Simulation summary

Pb2Zn2S3Te in P3m1 by MACE-MPA-0 (machine-learned potential) (remark: without LO-TO splitting) -> highest zone-center phonon 275 cm⁻¹
InGa4N2As3 in R3m by SevenNet-0 (machine-learned potential) (remark: without LO-TO splitting) -> highest zone-center phonon 530 cm⁻¹
Sr2NiCuSb2 (strontium nickel copper antimonide) in P-6m2, +1.2% (0001) biaxial strain by HSE06 (remark: without LO-TO splitting) -> highest zone-center phonon 187 cm⁻¹
BF2 in P21/c by rVV10 (remark: without LO-TO splitting) -> highest zone-center phonon 1357 cm⁻¹
Ru2Al3 in I4/mmm, -2% uniaxial strain along [100] by PBEsol (remark: without LO-TO splitting) -> highest zone-center phonon 402 cm⁻¹
CaTa2O6 (calcium metatantalate) in C2/m by r²SCAN+D3(BJ)-ATM (remark: without LO-TO splitting) -> highest zone-center phonon 866 cm⁻¹
Sr-Ca-Pd-Zn compound SrCaPd2Zn in Imm2 by r2SCAN (remark: without LO-TO splitting) -> highest zone-center phonon 192 cm⁻¹
MgLa2Zn in Fm-3m by HISS (remark: without LO-TO splitting) -> highest zone-center phonon 204 cm⁻¹
YMoC2 (yttrium molybdenum carbide) in P6_3/mmc by HSE06 (remark: without LO-TO splitting) -> highest zone-center phonon 635 cm⁻¹
K-Mg-Bi compound KMgBi in P4/nmm, P = 8 GPa by PET-MAD-S 1.6 (machine-learned potential) (remark: without LO-TO splitting) -> highest zone-center phonon 302 cm⁻¹
SrMgCu2Si2 in P-3m1 by r2SCAN (remark: without LO-TO splitting) -> highest zone-center phonon 306 cm⁻¹
LiH (lithium hydride) in R3m, -4.5% (0001) biaxial strain by PBEsol (remark: without LO-TO splitting) -> highest zone-center phonon 1190 cm⁻¹; vs experiment: unstrained LiH (Fm-3m): highest zone-centre phonon = 592.4 cm⁻¹
SnPb3STeSe2 in Pmm2, -1% strain applied along the [100] axis by PBEsol (remark: without LO-TO splitting) -> highest zone-center phonon 181 cm⁻¹
paramontroseite vanadium dioxide by PBEsol (remark: without LO-TO splitting) -> highest zone-center phonon 646 cm⁻¹; vs experiment: VO2 (low-temperature phase, P21/c): highest zone-centre phonon = 710 cm⁻¹ (infrared-active, E perpendicular to a_m, infrared spectroscopy)
AgAsO3 in C2/m by r2SCAN (remark: without LO-TO splitting) -> highest zone-center phonon 742 cm⁻¹
Li2HgSiS3Se in Cm by PBEsol (remark: without LO-TO splitting) -> highest zone-center phonon 519 cm⁻¹
Hg4Se3S in Amm2, -4.5% strain applied along the [010] axis by Stillinger-Weber (force field) (remark: without LO-TO splitting) -> highest zone-center phonon 345 cm⁻¹
Cr6AlGe (chromium aluminum germanide) in Pm-3 by PBEsol (remark: without LO-TO splitting) -> highest zone-center phonon 424 cm⁻¹
ZrRuBr6 (zirconium ruthenium bromide) in P31m by vdW-DF2 (remark: without LO-TO splitting) -> highest zone-center phonon 232 cm⁻¹
CdSbO2Cl in P21/m by PBEsol (remark: without LO-TO splitting) -> highest zone-center phonon 592 cm⁻¹
AlBN2 in Cm, +1.5% (001) biaxial strain by rev-vdW-DF2 (remark: without LO-TO splitting) -> highest zone-center phonon 1101 cm⁻¹
Ta-Nb-Pd compound TaNbPd2 in P4mm, with the lattice vectors of TaVPd2 by HSE06 (remark: without LO-TO splitting) -> highest zone-center phonon 256 cm⁻¹
Li3Sc3Ag3Al2Ga in Imm2, +1% biaxial strain in (001), no Poisson relaxation by PET-MAD-S 1.6 (machine-learned potential) (remark: without LO-TO splitting) -> highest zone-center phonon 380 cm⁻¹
FeNi2Te4 in C2/m, at 10 GPa by HSE06 (remark: without LO-TO splitting) -> highest zone-center phonon 276 cm⁻¹
Y-Sc-Pt-Pd compound Y2ScPt6Pd3 in C2/m, +1.5% (010) biaxial strain by PBEsol (remark: without LO-TO splitting) -> highest zone-center phonon 212 cm⁻¹
δ′-niobium nitride, -0.75% strain applied along the [1-100] axis by HSE06 (remark: without LO-TO splitting) -> highest zone-center phonon 696 cm⁻¹
hexagonal close-packed palladium by PBEsol (remark: without LO-TO splitting) -> highest zone-center phonon 224 cm⁻¹
SnGe2Pb2 in Cm by r2SCAN (remark: without LO-TO splitting) -> highest zone-center phonon 240 cm⁻¹
MgCdSSe in P3m1, +2% (0001) biaxial strain by PBEsol (remark: without LO-TO splitting) -> highest zone-center phonon 314 cm⁻¹
ScCd3AlO6 (scandium cadmium aluminum oxide) in R3m, P = 8 GPa by HSE06 (remark: without LO-TO splitting) -> highest zone-center phonon 765 cm⁻¹
MgGeZn2O4 in Pmm2 by r²SCAN+rVV10 (remark: without LO-TO splitting) -> highest zone-center phonon 640 cm⁻¹
monoclinic tungsten trioxide in P2_1/c, -2% strain applied along the [100] axis by HSE06 (remark: doubtful: the cell isn't fully relaxed; without LO-TO splitting) -> highest zone-center phonon 1110 cm⁻¹